{"formula": "Zn4AsPN6", "sg": "#8", "xc": "r²SCAN", "volume per atom [Å3/atom]": 11.0}
{"formula": "Ti3MoCo2 intermetallic", "sg": "#123", "xc": "EAM (force field)", "volume per atom [Å3/atom]": 15.1}
{"formula": "lead strontium oxide Pb3SrO4", "sg": "#65", "xc": "MACE-MPA-0 (machine-learned potential)", "volume per atom [Å3/atom]": 18.2}
{"formula": "Pt3Cu2", "sg": "R-3m", "case": "at 16 GPa", "xc": "PET-OMat-S (machine-learned potential)", "volume per atom [Å3/atom]": 13.3}
{"formula": "barium hafnium antimonide BaHfSb2", "sg": "#12", "xc": "optPBE-vdW", "volume per atom [Å3/atom]": 32.7}
{"formula": "BiSbSe2Te", "sg": "#11", "case": "under 3 GPa pressure", "xc": "r²SCAN+D3(BJ)", "volume per atom [Å3/atom]": 27.9}
{"formula": "Be2CdSSe2", "sg": "#36", "xc": "HSE", "volume per atom [Å3/atom]": 19.3}
{"formula": "CsGeSbI6", "sg": "P312", "case": "at 4 GPa", "xc": "r²SCAN", "volume per atom [Å3/atom]": 39.9}
{"formula": "B3 MgTe", "xc": "PET-OMAD-S (machine-learned potential)", "volume per atom [Å3/atom]": 33.3, "observed": "MgTe (P63mc): volume 32.42 Å³/atom (diffraction)"}
{"formula": "Ta3W5 intermetallic", "sg": "#119", "xc": "GGA-PBEsol", "volume per atom [Å3/atom]": 16.3}
{"formula": "rock-salt ScSe", "sg": "#225", "xc": "MS-PBEl", "volume per atom [Å3/atom]": 20.7, "observed": "volume 20.09 Å³/atom (diffraction)"}
{"formula": "niobium silicide NbSi2", "sg": "#11", "xc": "GGA-PBEsol", "volume per atom [Å3/atom]": 14.7, "observed": "NbSi2 (P6222): volume 14.60 Å³/atom (diffraction)"}
{"formula": "Sc2InAlN4", "sg": "Cmmm", "xc": "LDA", "volume per atom [Å3/atom]": 10.6}
{"formula": "BeZn3Te3S", "sg": "#8", "xc": "PET-OMat-S (machine-learned potential)", "volume per atom [Å3/atom]": 25.2}
{"formula": "PdIn", "sg": "Pm-3m", "xc": "optB88-vdW", "volume per atom [Å3/atom]": 18.3}
{"formula": "Sr4SbPBr2", "sg": "#119", "case": "under 2 GPa pressure", "xc": "optB88-vdW", "volume per atom [Å3/atom]": 32.3}
{"formula": "In3Al2P2Sb3", "sg": "#160", "case": "under biaxial strain of -1.5% in the (0001) plane", "xc": "r²SCAN", "volume per atom [Å3/atom]": 28.3}
{"formula": "Ga3AlSeTe2S3", "sg": "#8", "xc": "PET-OMat-S (machine-learned potential)", "volume per atom [Å3/atom]": 26.9}
{"formula": "chromium tungsten antimonide Cr3WSb8", "sg": "#89", "case": "under biaxial strain of -2.4% in the (110) plane", "xc": "HSE", "volume per atom [Å3/atom]": 21.2}
{"formula": "Cs4AuHCl2", "sg": "#10", "case": "[010] axis strained uniaxially by +1%", "xc": "GGA-PBEsol", "volume per atom [Å3/atom]": 40.4}
{"formula": "B6AsP3Sb2", "sg": "#1", "xc": "PET-MAD-S 1.6+D3(BJ) (machine-learned potential)", "volume per atom [Å3/atom]": 13.7}
{"formula": "TaNbV4", "sg": "F-43m", "xc": "GGA-PBEsol", "volume per atom [Å3/atom]": 14.7}
{"formula": "Hg3ZnSe2Te2", "sg": "#160", "xc": "PET-MAD-S 1.6 (machine-learned potential)", "volume per atom [Å3/atom]": 30.8}
{"formula": "indium manganese phosphide InMnP", "sg": "#129", "xc": "HSE", "volume per atom [Å3/atom]": 15.2}